| Crystal | Symmetry | System | measured | Theory | Remark | Result |
|---|---|---|---|---|---|---|
| In₂Ga₃P₄Sb | P1 | neutral vacancy on the P sublattice (site 2 of 4), 30-atom cell, from the pure elements | - | r2SCAN+rVV10 | - | formation energy E_f 3.12 eV |
| Si₂Sb₂Te₃S₃ | P1 | - | - | rev-vdW-DF2 | - | formation energy -0.28 eV per atom |
| ScAg₅ | F4̄3m | - | - | MS-PBEl | - | D(E) averaged from about 0.4 eV below to about 0.4 eV above EF 0.547 states/eV per atom |
| EuIn₄ | - | thin (110)-oriented layer, about 9 Å thick, with Mg for the outermost In | - | HSE06 hybrid DFT | doubtful | D(E) averaged from about 0.2 eV below to about 0.2 eV above EF 0.287 states/eV per atom |
| TlPdF3 | Pm-3m | neutral F interstitial, 40-atom cell, from the pure elements | - | r2SCAN+SOC | doubtful | formation energy E_f -0.97 eV |
| Al₈P₆AsSb | Amm2 | - | - | DFT-LDA | - | theoretical max. energy gap near EF 0.836 eV; theoretical highest occupied to lowest unoccupied eigenvalue gap 0.836 eV |
| Pt₂NiAl₄ (101̄0) | R3̄m | 4.8 Å film | - | HSE06 hybrid DFT | - | workfunction 4.44 eV |
| PbCd3Se2Te2 | Cm | Bi substituting for Te (next to 4 Cd), 1 in 8 | - | HSE06 hybrid DFT | - | ΔE_sub 2.01 eV |
| RhPd₄Zn₅ | P4/mmm | - | - | HSE06 hybrid DFT | - | D(E) averaged from about 0.4 eV below to about 0.4 eV above EF 0.202 states/eV per atom |
| trirutile-type nickel tantalate | - | - | ordered moment 1.6 μB (for Ni, 1.5 K, neutron powder diffraction) | TASK | - | largest single-site spin moment (m_max) 1.711 μ_B |
| HfTiPt3Ni3 | Fmmm | - | - | WC | doubtful: it includes the strain energy of another functional's geometry | mixing enthalpy with respect to Pmmm Ti₂Pt₃Ni₃ and Pmmm Hf₂Pt₃Ni₃ 7.828 meV per atom |
| Ba7BiSb2O2 | I4/mmm | neutral Ba vacancy (site 2 of 3), 24-atom cell, from the pure elements | - | DFT (PBEsol) | - | formation energy E_f 1.70 eV |
| MgHgTe₂ | P4̄m2 | neutral vacancy on the Hg sublattice, 32-atom cell | - | r2SCAN+SOC | - | theoretical max. energy gap near EF 0.921 eV; theoretical highest occupied to lowest unoccupied eigenvalue gap 0.000 eV |
| Fe₂CoAl | Pmmm | Al-site Zn, 1 in 8 | - | vdW-DF2 | doubtful: it includes the strain energy of another functional's geometry | ΔE_sub 1.11 eV |
| Sr2ZnNBi | P21/m | Se substituting for Bi, 1 in 6 | - | r2SCAN meta-GGA | - | lattice constant a 7.142 angstrom; b lattice parameter 4.200 angstrom; cell parameter along the c axis 8.966 angstrom; avg. dopant–NN distance (2 neighbors) 2.566 angstrom; per-atom volume change ΔV/V0 -1.730 % |
| InGa₂AlSb₄ | Amm2 | - | - | DSH+SOC | - | theoretical max. energy gap near EF 0.623 eV; theoretical highest occupied to lowest unoccupied eigenvalue gap 0.623 eV |
| SrPdGa₂ | R3̄m | - | - | DFT (PBEsol) | - | D(E) averaged from about 0.2 eV below to about 0.2 eV above EF 0.784 states/eV per atom; ⟨vF⟩ 4.621 10⁵ m/s |
| β-selenium(IV) oxide | - | Se-site Cr (site 2 of 2), 1 in 8 | - | revM06 | - | theoretical max. energy gap near EF 5.704 eV; theoretical highest occupied to lowest unoccupied eigenvalue gap 5.704 eV; total spin moment ms of the cell 2 μ_B; largest single-site spin moment (m_max) 2.141 μ_B |
| Fe₆Ni₈AlGa | Cmmm | - | - | HSE06 hybrid DFT | doubtful: it includes the strain energy of another functional's geometry | mixing enthalpy with respect to I4/mmm Fe₃Ni₄Ga and I4/mmm Fe₃Ni₄Al -0.028 meV per atom |
| Sc8Bi3AsTe4 | R-3m | neutral Bi vacancy, 32-atom cell, from the pure elements | - | BEEF-vdW | doubtful: it includes the strain energy of another functional's geometry | formation energy E_f 2.32 eV |
| CoSeBr | C2/m | 2D slab, 3 layers | - | HSE06 hybrid DFT | - | ionisation energy 6.32 eV |
| Ba₂ZnBi₂ | Cmc2₁ | Bi-site Se (8-fold site), 1 in 12 | - | r2SCAN meta-GGA | - | lattice constant a 4.875 angstrom; b lattice parameter 18.50 angstrom; cell parameter along the c axis 8.547 angstrom; avg. dopant–NN distance (2 neighbors) 3.336 angstrom; per-atom volume change ΔV/V0 -0.159 % |
| MoIr | - | (110) film, about 10 Å thick ({100} on the underlying cubic axes), with Co for the outermost Ir | - | r2SCAN meta-GGA | doubtful | net spin moment 0.23 μB/atom |
| Rb₂NaScBr₆ | I4/m | neutral vacancy on the Br sublattice (4-fold site), 30-atom cell, from the pure elements | - | HSE06 hybrid DFT | doubtful: it includes the strain energy of another functional's geometry | formation energy E_f 3.74 eV |